Experiment gives Li2ZrO3 (C2/c) a smallest direct gap of 5.5 eV (powder, UV-vis diffuse reflectance).
Task: estimate the r²SCAN+rVV10 result for lithium zirconium oxide (C2/m, monoclinic).
Answer: calculated band gap 4.67 eV

Task: estimate the r²SCAN result for Tl4CaF6 (R-3c, rhombohedral).
Answer: calculated band gap 3.66 eV

Experiment gives NbBr5 (phase not stated) a band gap of 2.0 eV.
Q: What does HSE06 give for niobium(V) bromide (C2/m, monoclinic)?
A: The calculated band gap is 2.40 eV.

Q: What does HSE06 give for TlCuHgSe2 (Pnma, orthorhombic)?
A: The calculated band gap is 0.93 eV.

Task: estimate the HSE06 result for Tl2Pb2Te3 (R-3m).
Answer: calculated band gap 0.92 eV

Task: estimate the HSE06 result for KBaBi (P-62m, hexagonal).
Answer: calculated band gap 0.53 eV

Q: What does HSE06 give for Cs2LiInBi2 (Ibam)?
A: The calculated band gap is 0.78 eV.

Task: estimate the DD-r²SCANH with spin-orbit coupling result for K2ZnSnSe4 (I-42m, tetragonal).
Answer: calculated band gap 3.23 eV

Task: estimate the HSE06 result for Mg2Sn(CN2)N2 (P-3m1, trigonal).
Answer: calculated band gap 3.95 eV

Task: estimate the HSE06 result for MgHg2ZnS4 (Pmn2_1, orthorhombic).
Answer: calculated band gap 1.90 eV

Task: estimate the HSE06 result for SrThNb2O8 (C2).
Answer: calculated band gap 5.36 eV

Task: estimate the DD-r²SCANH with spin-orbit coupling result for Cs2BaSnTe4 (I-42m, tetragonal).
Answer: calculated band gap 2.12 eV

Task: estimate the HSE06 result for Hg3TiGeF10 (P2_1, monoclinic).
Answer: calculated band gap 3.36 eV

Task: estimate the r²SCAN+D4 result for ThTe2 (P4/nmm).
Answer: calculated band gap 0.16 eV

Q: What does r²SCAN give for K2Ta2WO9 (P3m1, trigonal)?
A: The calculated band gap is 2.42 eV.

Q: What does HSE06 give for Rb2ZrAs2 (P-3m1)?
A: The calculated band gap is 0.00 eV.